DFT results

DFT-PBE gives fcc iridium a volume of 14 Å3/atom. In experiments on it, the volume is 14.15 Å³/atom (diffraction).